Calculated properties

[DFT-LDA] Zr3SiO8 (space group Pmm2): E_f = -3.5 eV atom⁻¹
[GFN1-xTB (tight binding)] GaP (space group P-6m2): V/N = 20 Å³ per atom; vs observed: GaP (F-43m): volume = 20.24 Å³/atom (diffraction)
[PET-OMat-S (machine-learned potential)] CsSrGa4H4 (space group P2/m): G_VRH = 21.10 GPa, E_VRH = 51.41 GPa
[PET-OMat-S (machine-learned potential)] GdSn3 (space group P4/mmm): V/N = 27 Å³ per atom; vs observed: GdSn3 (Pm-3m): volume = 25.46 Å³/atom (diffraction)
[MACE-MPA-0 (machine-learned potential)] TaMoSe2Te2 (space group P-6m2) (remark: doubtful: it includes the strain energy of another functional's geometry): E_f = -0.6 eV atom⁻¹
[LDA (VWN)] Pd2Si3 (space group P-3m1): electronic DOS in a window of about ±0.2 eV centered on the Fermi energy = 0.479 states/eV per atom
[DFT (PBE)] hexagonal WO3 (space group P6/mmm): calculated minimum direct band gap = 1.273 eV; vs observed: WO3 (P21/c): smallest direct gap = 3.5 eV (direct optical gap, photoelectrochemical)
[DFT (PBE)] Co2GaSn (space group P4/mmm), 6 GPa: lattice constant a = 2.995 Å, lattice parameter c = 5.963 Å, D_calc = 9.507 g/cm3, mean distance to the closest neighbouring atom = 2.561 Å, minimum first-shell distance around Sn = 2.653 Å, longest Sn–neighbour distance in the first coordination sphere = 2.995 Å
[LDA (VWN)] 1T-vanadous chloride (space group P-3m1) (remark: not the ground state): magnetic moment = 1.0 Bohr magnetons per atom
[DFT (PBE)] HfO2 (hafnium(IV) oxide) (space group Pnma), in the TiO2 lattice: electron band mass = 0.56 m_e
[DFT-LDA] InGaAl2SbAs3 (space group Pm): V/N = 25 Å³ per atom
[rigid-ion Morse (force field)] GeSi3O8 (space group C2/m), (001) plane strained biaxially by -2.4%, remaining dimensions unchanged: energy relative to the unstrained structure = 24.76 meV atom⁻¹, avg. in-plane stress (+ = tension) = -20.21 GPa